{"compound": "Gd(OH)S·H2O", "space_group": "Cm", "method": "r²SCAN+rVV10", "net spin moment [μB/atom]": 0.00}
{"compound": "CsTa(AsO4)2", "space_group": "C2/m", "method": "r²SCAN", "crystallographic density Dx [g/cm3]": 4.56, "formation energy ΔEcp relative to the most competing phases [meV/atom]": -35, "energy of cohesion [eV atom⁻¹]": 5.11}
{"compound": "Na3BiCdO5", "space_group": "P-1", "method": "r²SCAN", "net spin moment [μB/atom]": 0.00}
{"compound": "LiFe6PdN2", "space_group": "P42/mmc", "method": "r²SCAN", "atomic volume [Å^3/atom]": 11.1}
{"compound": "Na2Zr(PO4)2", "space_group": "P-3", "method": "r²SCAN", "crystallographic density Dx [g/cm3]": 2.99, "formation energy ΔEcp relative to the most competing phases [meV/atom]": 13, "energy of cohesion [eV atom⁻¹]": 5.63}
{"compound": "BiB3O6", "space_group": "C2", "method": "r²SCAN+rVV10, Reuss's bound at 300 K", "BR (300 K, r2SCAN) [GPa]": 28.7, "lab value": "bulk modulus 38 GPa (high-pressure powder XRD)"}
{"compound": "RbSrVO4", "space_group": "Cmcm", "method": "GGA-PBE", "atomic volume [Å^3/atom]": 17.7}
{"compound": "HgIBr", "space_group": "P21/m", "method": "r²SCAN+D4", "ΔEf [eV atom⁻¹]": -0.43}
{"compound": "BaSrAl8Te14", "space_group": "Pm", "method": "r²SCAN+rVV10", "net spin moment [μB/atom]": 0.00}
{"compound": "ordered PdI0.5Br0.5Cl", "space_group": "Pc", "method": "r²SCAN", "ΔEf [eV atom⁻¹]": -0.49}
{"compound": "Ni2TaSn", "space_group": "Fm-3m", "method": "r²SCAN", "ΔEf [eV atom⁻¹]": -0.17}
{"compound": "Li3Cu2As2", "space_group": "R-3m", "method": "r²SCAN", "crystallographic density Dx [g/cm3]": 4.58, "energy of cohesion [eV atom⁻¹]": 3.10, "electronic DOS g(EF) [per eV per atom]": 0.41}
{"compound": "Ba2MgF6", "space_group": "Fm-3m", "method": "r²SCAN", "ΔEf [eV atom⁻¹]": -4.01}
{"compound": "Na2C2", "space_group": "Pa-3", "method": "r²SCAN", "atomic volume [Å^3/atom]": 17.8, "lab value": "Na2C2 (I41/acd): volume 18.29 Å³/atom (diffraction)"}
{"compound": "Cd3SbI3", "space_group": "Amm2", "method": "r²SCAN+rVV10", "atomic volume [Å^3/atom]": 40.2}
{"compound": "Rb2CoPdF6", "space_group": "C2/m", "method": "r²SCAN+U", "ΔEf [eV atom⁻¹]": -2.37}
{"compound": "RhO(OH)", "space_group": "R3m", "method": "r²SCAN+D4", "crystallographic density Dx [g/cm3]": 6.14, "formation energy ΔEcp relative to the most competing phases [meV/atom]": 58}
{"compound": "CdMnO3", "space_group": "Pnma", "method": "r²SCAN+U", "remark": "the magnetic order is undecided", "maximum atomic magnetic moment μ_max [μ_B]": 2.71, "saturation magnetization [T]": 0.68, "energy advantage of parallel spin alignment over the best alternative arrangement [meV per magnetic atom]": 1}
{"compound": "Sr2NiRhO6", "space_group": "I4/m", "method": "r²SCAN+U", "atomic volume [Å^3/atom]": 12.0}
{"compound": "Sr2ZnGe2O7", "space_group": "P-421m", "method": "r²SCANh", "calculated VBM–CBM gap [eV]": 4.74, "lab value": "band gap 4.31 eV (powder, 295 K, diffuse reflectance)"}
{"compound": "P4S16", "space_group": "P-1", "method": "r²SCAN+D4", "electron effective mass [m0]": 3.63}
{"compound": "Cu2Al3SbTe4", "space_group": "I-4m2", "method": "HSE", "calculated VBM–CBM gap [eV]": 1.49}
{"compound": "CuPt2O4", "space_group": "P42/mmc", "method": "r²SCAN", "rigidity modulus [GPa]": 55, "Young's modulus (Y) [GPa]": 151}
{"compound": "BaYCo2O5", "space_group": "P4/mmm", "method": "GGA-PBE", "crystallographic density Dx [g/cm3]": 6.27, "formation energy ΔEcp relative to the most competing phases [meV/atom]": 86, "energy of cohesion [eV atom⁻¹]": 5.55, "electronic DOS g(EF) [per eV per atom]": 1.05}
{"compound": "Cs2MgVCl6", "space_group": "P-3m1", "method": "r²SCAN+U", "net spin moment [μB/atom]": 0.00}
{"compound": "CeHgF6", "space_group": "Pmn21", "method": "r²SCAN", "atomic volume [Å^3/atom]": 13.1}
{"compound": "TlAgF6", "space_group": "P-1", "method": "r²SCAN", "atomic volume [Å^3/atom]": 13.1}
{"compound": "ilmenite AgBiO3", "method": "r²SCAN", "K0 [GPa]": 91}
{"compound": "NaCuNb2O6", "space_group": "R3", "method": "r²SCAN", "ΔEf [eV atom⁻¹]": -2.40}
{"compound": "gamma-CsPbI3", "space_group": "Pnma", "method": "HSE", "calculated lowest direct bandgap [eV]": 2.32}
{"compound": "SmAgAs2", "space_group": "Pnma", "method": "r²SCAN", "remark": "4f moments left out", "net spin moment [μB/atom]": 0.00}
{"compound": "AlOCl", "space_group": "Pmmn", "method": "r²SCAN+rVV10", "remark": "without LO-TO splitting", "ω_max(Γ) [cm^-1]": 819}